Simulation summary

## HfW2Mo3C6 (P3m1)
MACE-MPA-0 (machine-learned potential) results
remark: without LO-TO splitting
highest phonon wavenumber at q = 0 (without LO–TO splitting): 650 1/cm

## Ba3Mo2O7 (I4/mmm)
vdW-DF-cx results
cell volume per atom: 14.5 Å3/atom

## TaNbIr2 (P4/mmm)
r2SCAN results
electronic density of states near the Fermi level (within about 0.2 eV): 0.735 states/eV per atom

## Ru4GeSi3 (R3)
RPBE results
E_form: -0.49 eV atom⁻¹

## niobium nitride (I4_1md)
AM05 results
B0: 344 GPa
experiment: NbN (hexagonal epsilon-NbN, P63/mmc): bulk modulus 373.3 GPa (ceramic, 300 K, ultrasonic interferometry)

## ilmenite-type LiNbO3 (R-3)
r2SCAN results
cell volume per atom: 11.1 Å3/atom
experiment: volume 11.26 Å³/atom (diffraction)

## GaBAsSb (R3m), at 1 GPa
RPBE results
remark: doubtful
mean carrier speed at the Fermi energy: 8.525 10⁵ m/s

## AuCuSn8 (C222), -1.6% uniaxial strain along [010]
SevenNet-0 (machine-learned potential) results
cell volume per atom: 25.3 Å3/atom